DFT results

According to r2SCAN+SOC, the (110) surface plane of In<sub>3</sub>Ga<sub>2</sub>Te<sub>5</sub> in I4/mmm, No. 139 (9.1 Å film) (remark: doubtful: it includes the strain energy of another functional's geometry) has a surface energy of 0.24 J/m².
According to AM05, a neutral Se-on-Pd antisite in K2PdSe2 in Immm (35-atom cell) has a calculated widest gap near the Fermi level of 0.817 eV and a calculated gap between filled and empty levels of 0.817 eV.
According to PBEsol, a neutral vacancy on the Sn sublattice in Ba<sub>3</sub>Au<sub>9</sub>Sn<sub>2</sub> in C2/m, No. 12 (28-atom cell, from the pure elements) has a formation energy of 1.33 eV.
According to SCAN+rVV10, Ta incorporated on the Nb sublattice in Nb<sub>2</sub>MoNi in P4/mmm, No. 123 (1 in 16) (remark: doubtful: it includes the strain energy of another functional's geometry) has a substitution energy of -0.38 eV.
At the BLYP level, a neutral Si vacancy (site 2 of 3) in SrLaSi3 in Cmcm (30-atom cell) shows a density of states within about 0.4 eV of the Fermi level of 0.481 states/eV per atom.
At the HSEsol level, the (100) surface plane of Ba<sub>2</sub>Au in I4/mcm, No. 140 (11.8 Å film) shows a calculated band gap of 0.00 eV.
At the EAM (force field) level, Ta<sub>8</sub>CoNi<sub>3</sub>Al<sub>12</sub> in R-3m, No. 166 (remark: doubtful: it relaxed to a cell whose proportions differ from the given one's by over 8%) shows a shear modulus (Hill average) of 36.25 GPa, a Young's modulus (Hill average) of 99.11 GPa, an elastic constant C11 of 168.1 GPa, an elastic constant C12 of 97.58 GPa, an elastic constant C13 of 98.18 GPa and an elastic constant C33 of 195.7 GPa.
When undoped CaSnO3 (R-3) is measured, the band gap is 4.4 eV (powder, optical absorption). At the HSE06 level, Ta incorporated on the Sn sublattice in ilmenite-type calcium tin oxide (1 in 6) shows a calculated widest gap near the Fermi level of 4.072 eV and a calculated gap between filled and empty levels of 0.000 eV.
According to r2SCAN+rVV10, Cd incorporated on the Cu sublattice (next to 1 Co, 1 Cu and 6 Sn) in CoAu<sub>2</sub>Cu<sub>3</sub>Sn<sub>6</sub> in P3m1, No. 156 (1 in 9) (remark: doubtful: it includes the strain energy of another functional's geometry) has a substitution energy of 0.44 eV.
At the HSE06 level, the (101) surface of ZrMnGe2 in P4/nmm (10.4 Å film) (remark: doubtful: it includes the strain energy of another functional's geometry) shows a surface energy of 1.39 J/m².
At the r²SCAN level, the (10-10) surface of CuPd6AuSn4 in P-3m1 (3.9 Å film) shows a surface energy of 1.03 J/m².
According to HSE06, the (110) surface plane of β-lead(IV) oxide in P4<sub>2</sub>/mnm, No. 136 (10.6 Å film) has an electron affinity of 7.37 eV.
According to r²SCAN, Cd incorporated on the Zn sublattice in La<sub>4</sub>Pt<sub>3</sub>Zn in Pmm2, No. 25 (1 in 4) has a lattice constant a of 4.018 Å, a lattice constant b of 4.625 Å, a lattice constant c of 11.22 Å, a mean distance from the doped site to its 9 nearest neighbours of 3.173 Å and a change in volume per atom of 0.782 %.
At the HSE06 level, the (0001) surface plane of Au<sub>2</sub>Bi<sub>3</sub> in P6<sub>3</sub>/mmc, No. 194 (13.3 Å film) (remark: doubtful) shows a density of states within about 0.2 eV of the Fermi level of 0.538 states/eV per atom.
At the PBEsol level, Ga2BN2As in Imm2 shows a shear modulus (Hill average) of 99.27 GPa, a Young's modulus (Hill average) of 246.8 GPa, a Poisson's ratio (Hill average) of 0.243, a longitudinal speed of sound in a polycrystal of 7.107 km/s, a transverse speed of sound in a polycrystal of 4.140 km/s and an elastic Debye temperature of 595.6 K.
At the HSE06 level, the (100) surface plane of LuCuAs<sub>2</sub> in P4/nmm, No. 129 (9.5 Å film) (remark: doubtful: it includes the strain energy of another functional's geometry) shows a surface energy of 1.29 J/m².